compound  symmetry  case  theory  result  experiment
hcp Cd  P63/mmc  -  DFT (LDA)  atomic volume 19.8 A^3/atom  volume 21.59 Å³/atom (diffraction)
tetragonal Hg4SeSTe2  P4/mmm, no. 123  at the lattice parameters of Pb4SeSTe2  DFT (r2SCAN)  calculated band gap 0.00 eV  -
CoPd2Ni  Pmm2  -  EAM (force field)  atomic volume 13.2 A^3/atom  -
trigonal NbTiCN  P3m1, no. 156  -  PET-MAD-S 1.6 (machine-learned potential)  atomic volume 10.8 A^3/atom  -
rhombohedral sodium bifluoride  R-3m, no. 166  -  DFT (PBE)  atomic volume 12.5 A^3/atom  volume 11.98 Å³/atom (diffraction)
monoclinic SnSiO4  P2, no. 3  P = 6 GPa  DFT (PBEsol)  atomic volume 11.0 A^3/atom  -
rhombohedral magnesium rhenium arsenide MgReAs2  R3m, no. 160  -  PET-OMAD-S (machine-learned potential)  stiffness matrix element C11 121.5 GPa; stiffness matrix element C12 114.2 GPa; stiffness matrix element C13 43.30 GPa; stiffness matrix element C33 59.57 GPa; stiffness matrix element C44 -19.42 GPa  -
monoclinic Au-Cu-Sn compound AuCu3Sn4  P2/m, no. 10  -  RPBE  atomic volume 21.1 A^3/atom  -
hcp Co  P63/mmc  +1.2% biaxial strain in the (0001) plane  DFT (PBEsol)  density of states within about 0.2 eV of the Fermi energy 0.854 states/eV per atom; spin polarisation in the vicinity of the Fermi level -62.07 %; largest local magnetic moment (spin contribution) 1.597 Bohr magnetons; ΔE vs. the undeformed cell 4.308 meV atom⁻¹; ⟨σ_∥⟩ (tension positive) 5.803 GPa  unstrained Co (P63/mmc): ordered moment 1.71 μB (powder, for Co)
monoclinic Ni4Si3Ge  Pm, no. 6  uniaxially strained by +1% along [100]  DFT (PBE)  longest Si–neighbour distance in the first coordination sphere 2.748 Å; average Poisson strain -0.293 %  -
rhombohedral Al2PSb  R3m, no. 160  P = 0.5 GPa  RPBE  lowest zone-centre optic mode frequency (negative when imaginary) 76.16 cm⁻¹  -
orthorhombic nickel antimonide  Cmcm, no. 63  -  PW91  density of states within about 0.4 eV of the Fermi energy 0.593 states/eV per atom  -